DFT results

## Ta2NbMoC4 [Cm]
PET-OMAD-S (machine-learned potential) results
bulk modulus: 301 GPa

## HfNbAs4 [Cm]
PET-OMat-S (machine-learned potential) results
bulk modulus: 95 GPa

## Au2CuSn3 [Cm]
PET-OMat-S (machine-learned potential) results
bulk modulus: 75 GPa

## WRu3 [Pm-3m]
PET-OMat-S (machine-learned potential) results
bulk modulus: 291 GPa

## MgLu2In [Fm-3m]
PBEsol results
bulk modulus: 61 GPa

## Cd4ZnO5 [R-3m]
SevenNet-l3i5 (machine-learned potential) results
bulk modulus: 134 GPa

## W3GeSi5 [Cm]
SevenNet-l3i5 (machine-learned potential) results
bulk modulus: 219 GPa

## YScN2 [P4/mmm]
WC results
bulk modulus: 181 GPa

## NaNi2 [Fd-3m]
PET-OMat-S (machine-learned potential) results
bulk modulus: 84 GPa

## K2AgCoF6 [Fm-3m]
PET-OMat-S (machine-learned potential) results
bulk modulus: 50 GPa

## SiC [Imm2]
PBE results
bulk modulus: 183 GPa
experiment: SiC (zinc-blende (B3, 3C), F-43m): bulk modulus 221 GPa (powder, 300 K, in situ synchrotron XRD)

## Fe3Pd5 [Pm]
EAM (force field) results
bulk modulus: 176 GPa

## TaW [Cmmm], on the lattice of HfW
PET-OMat-S (machine-learned potential) results
bulk modulus: 185 GPa

## Sr2TiBiO6 [P4/mmm]
SevenNet-0 (machine-learned potential) results
bulk modulus: 125 GPa

## GaSb [P63mc], on the lattice of InSb
PBE results
bulk modulus: 15 GPa
experiment: unstrained GaSb (F-43m): bulk modulus 56.14 GPa (298 K, isothermal)

## In6PAs5 [P3m1]
MACE-MPA-0 (machine-learned potential) results
bulk modulus: 55 GPa

## zinc-blende InBi
LDA results
bulk modulus: 40 GPa

## MoWN2 [P3m1]
PET-OMAD-S (machine-learned potential) results
bulk modulus: 359 GPa

## AlGaP2Se8 [C2]
MACE-MPA-0+D3(BJ) (machine-learned potential) results
bulk modulus: 28 GPa

## Zn6SSe2Te3 [P3m1]
Stillinger-Weber (force field) results
bulk modulus: 83 GPa

## Zr4Ir7Co [C2/m]
PET-OMat-S (machine-learned potential) results
bulk modulus: 231 GPa

## RuRhAl2 [P4/mmm]
PET-OMat-S (machine-learned potential) results
bulk modulus: 192 GPa

## MgZnGe2O6 [R3]
PBEsol results
bulk modulus: 177 GPa

## Sc3BBi [Pm-3m]
LDA results
bulk modulus: 89 GPa

## GaAl3Sb4 [P-4m2]
LDA results
bulk modulus: 56 GPa

## LaZn3Si2 [P6/mmm]
PBE results
bulk modulus: 76 GPa

## CSi15 [Amm2]
PET-OMAD-S (machine-learned potential) results
bulk modulus: 93 GPa

## ZnO [F-43m]
PET-OMAD-S (machine-learned potential) results
bulk modulus: 143 GPa
experiment: ZnO (wurtzite, P63mc): bulk modulus 139.4 GPa

## GaAlP2 [Pmn21]
PET-MAD-S 1.6 (machine-learned potential) results
bulk modulus: 81 GPa

## AuCu3-type LaSn3
PBEsol results
bulk modulus: 54 GPa
experiment: bulk modulus 51.5 GPa (295 K, from elastic constants of the neutron phonon dispersion)

## LiAlSn2O6 [R3]
rigid-ion Morse (force field) results
bulk modulus: 170 GPa

## SrZrN2 [R-3m]
rev-vdW-DF2 results
bulk modulus: 154 GPa